First-principles data

Task: estimate the DFT-PBEsol result for NaHZnSiO4 in P2_12_12_1 (+1.5% biaxial strain in the (100) plane).
Answer: energy relative to the unstrained cell 1.983 meV/atom and mean in-plane stress, positive in tension 2.112 GPa

Task: estimate the DFT-PBEsol result for FeCoPd in Pmm2 (on the lattice of FeCoNi).
Answer: net moment 1.5 μB/atom

Q: What does PBE+D3(BJ) give for HfF2I2 in Cmmm?
A: The hole mass (harmonic mean over directions) is 0.757 m_e.

Task: estimate the DFT-PBE result for beta-tin silicon in I4_1/amd (+4.5% uniaxial strain along [110], other dimensions held) (remark: without LO-TO splitting).
Answer: top optical phonon 295 cm-1
When unstrained Si (Fd-3m) is measured, the highest zone-centre phonon is 520 cm⁻¹ (Raman scattering).

Q: What does DFT (LDA) give for TaNbO5 in Pm?
A: The volume is 13 Å³/atom.

Task: estimate the SCAN result for Ti2SiGe in Pmma (-1% biaxial strain in the (010) plane).
Answer: density of states within about 0.2 eV of the Fermi level 0.391 states/eV per atom, energy relative to the unstrained cell 1.904 meV/atom and mean in-plane stress, positive in tension -1.401 GPa

Q: What does MACE-MPA-0 (machine-learned potential) give for Ni6GaAl in P4/mmm (at 1.5 GPa)?
A: The volume is 11 Å³/atom.

Task: estimate the rigid-ion Morse (force field) result for orthorhombic barium titanate (+1% biaxial strain in the (010) plane) (remark: doubtful).
Answer: volume 13 Å³/atom
In the lab, unstrained BaTiO3 (Amm2) shows a volume of 12.85 Å³/atom (diffraction).

Q: What does CHGNet 0.3.0 (machine-learned potential) give for LiCr2InF8 in I422 (-2.4% biaxial strain in the (001) plane)?
A: The energy relative to the unstrained cell is 5.509 meV/atom and the mean in-plane stress, positive in tension is -2.936 GPa.

Task: estimate the DFT-PBEsol result for In3Cu5O4 in Cm (remark: doubtful).
Answer: density of states within about 0.4 eV of the Fermi level 0.211 states/eV per atom

Q: What does DFT (LDA) give for MnFePtNi in Pmmm?
A: The net moment is 1.6 μB/atom.

Q: What does DFT (LDA) give for hexagonal close-packed aluminum (started as hcp)?
A: The density of states within about 0.2 eV of the Fermi level is 0.410 states/eV per atom and the mean Fermi velocity is 15.21 10⁵ m/s.

Task: estimate the GW (G₀W₀@PBE) result for Ge3TiO8 in Cmmm.
Answer: calculated band gap 1.2 eV

Q: What does SevenNet-0 (machine-learned potential) give for Mg3As2O8 in P2_1/c?
A: The energy of formation is -2.1 eV/atom.
Measurements on Mg3As2O8 (phase not stated) find a formation enthalpy of -712.6 kcal/mol (single crystal).

Task: estimate the PET-MAD-S 1.6 (machine-learned potential) result for K2AuBi in F-43m.
Answer: energy of formation -0.3 eV/atom

Q: What does DFT-PBE give for Al2B3N5 in Cm (-4.5% biaxial strain in the (001) plane)?
A: The lattice constant a is 5.520 Å, the lattice constant b is 2.551 Å, the lattice constant c is 11.75 Å, the density is 3.142 g/cm³, the mean distance to the nearest neighbour is 1.534 Å and the shortest distance from N to its first shell of neighbours is 1.450 Å.

Task: estimate the DFT-PBEsol result for Bi in Pmma (remark: doubtful).
Answer: density of states within about 0.4 eV of the Fermi level 0.545 states/eV per atom

Task: estimate the PBE+D3(BJ) result for SrAl3Ga in Cccm.
Answer: density of states within about 0.4 eV of the Fermi level 0.259 states/eV per atom

Task: estimate the DFT-PBEsol result for MgZn3S4 in P3m1.
Answer: bulk modulus 72 GPa

Q: What does DFT-PBE give for WVO4 in P2/m (+1.5% uniaxial strain along [001])?
A: The density of states within about 0.4 eV of the Fermi level is 0.464 states/eV per atom, the largest spin moment on one atom is 1.313 μB, the energy relative to the unstrained cell is 1.340 meV/atom and the uniaxial stress, positive in tension is 2.754 GPa.

Q: What does PBE0@PBE give for 2H-tungsten diselenide (-1.2% biaxial strain in the (0001) plane)?
A: The calculated band gap is 1.9 eV.
In experiments on unstrained WSe2 (layer-type, P63/mmc), the band gap is 1.2 eV.

Q: What does DFT-PBE give for PtNiSi in F-43m?
A: The density of states within about 0.2 eV of the Fermi level is 0.625 states/eV per atom and the mean Fermi velocity is 6.525 10⁵ m/s.

Task: estimate the DFT-PBEsol result for SnGeSi2O8 in P3m1 (remark: doubtful).
Answer: hole mass (harmonic mean over directions) 2.384 m_e

Q: What does MACE-MPA-0 (machine-learned potential) give for Al5BSb6 in P3m1 (remark: without LO-TO splitting)?
A: The top optical phonon is 446 cm-1.

Task: estimate the PET-MAD-S 1.6 (machine-learned potential) result for LaAgGa3 in I-4m2.
Answer: volume 20 Å³/atom

Task: estimate the rigid-ion Morse (force field) result for Ge3SiO8 in P2/m (+1.6% uniaxial strain along [001]).
Answer: energy relative to the unstrained cell 2.523 meV/atom and uniaxial stress, positive in tension 5.491 GPa

Q: What does PET-OMat-S (machine-learned potential) give for Mn5Pt3Ni2 in P4/mmm?
A: The volume is 14 Å³/atom.

Task: estimate the DFT-PBEsol result for tetragonal germanium disulfide in I-42d.
Answer: energy of formation -0.3 eV/atom
Experiment gives GeS2 (phase not stated) a formation enthalpy of -125.4 kJ/mol (298 K).

Task: estimate the DFT-PBEsol result for Ti2CoPtSi2 in P2_1/m.
Answer: energy of formation -1.0 eV/atom

Q: What does DFT-PBE give for MnFeCo2 in P2/m?
A: The energy of formation is 0.1 eV/atom.

Task: estimate the DFT (LDA) result for Cu2S in Pn-3m.
Answer: volume 19 Å³/atom
Experimentally, Cu2S (P43212) has a volume of 15.02 Å³/atom (diffraction).

Task: estimate the PET-MAD-S 1.6 (machine-learned potential) result for chalcopyrite copper indium sulfide.
Answer: energy of formation -0.7 eV/atom
Measurements on it find a formation enthalpy of -222 kJ/mol (give or take 0.034, from 902 to 1,110 K, by Knudsen-cell mass spectrometry).